Simulation summary

Hf2FeCo6 (C2/m, no. 12)
functional: r²SCAN
a-axis length: 4.743 angstrom
b-axis lattice constant: 8.068 angstrom
c-axis length: 6.298 angstrom
density: 10.96 g/cm³
average nearest-neighbor distance: 2.464 angstrom
interaxial angle β in the conventional cell: 105.5 deg

Cs2KMoBr3Cl3 (Fmm2, no. 42)
functional: LDA
effective mass of electrons: 1.77 mₑ

InGaZnO4 (R3m, no. 160), cobalt-for-indium substitution (CoIn), 1 in 4
functional: r²SCAN
theoretical maximum bandgap in the neighbourhood of the Fermi energy: 1.656 eV
theoretical energy of the lowest unoccupied state relative to the highest occupied state: 1.656 eV
measured: undoped InGaZnO4 (R-3m): band gap 3.27 eV (powder, optical gap)

Ta2CrRu (Fm-3m, no. 225), neutral chromium vacancy (VCr), 32-atom cell
functional: r²SCAN
DOS near EF (about ±0.4 eV): 0.347 states/eV per atom